DFT results

r2SCAN meta-GGA run on monoclinic CoGe, (010)-oriented surface, 9.3-Å-thick slab finished: work function = 4.89 eV
rev-vdW-DF2 run on 1T-Cl2Fe, 2D sheet, 2-layer finished: work function = 5.69 eV
DFT (PBE) run on LaRhSi3 in I4mm, (100) surface, 4.2 Å film finished: work function = 4.07 eV
vdW-DF-cx run on VSe2 in P-3m1, sheet, 4 layers (remark: not the ground state) finished: work function = 5.09 eV; vs observed: VSe2 (P-3m1): work function 5 eV (film, 1 layer, 300 K, synchrotron photoemission)